Simulation summary

formula; space group; functional; cell volume per atom [A^3/atom]; experiment
CaMgTeSO8; P3m1, No. 156; PBEsol; 14; -
bismuth selenobromide (BiSeBr); P3m1, No. 156; rVV10; 32; -
ordered ScTe0.5Se0.5; R-3m, No. 166; PBEsol; 22; -
PtCd3Ag; Cm, No. 8; PET-OMat-S (machine-learned potential); 19; -
TiTaWAl; P4mm, No. 99; PET-OMAD-S (machine-learned potential); 16; -
1T-zirconium(IV) sulfide; -; r2SCAN+D3(BJ); 23; -
silver tetrachloroaurate (AgAuCl4); C2/c, No. 15; r2SCAN+D3(BJ); 24; volume = 24.88 Å³/atom (diffraction)
Zr2VTe6; C2/m; rVV10; 30; -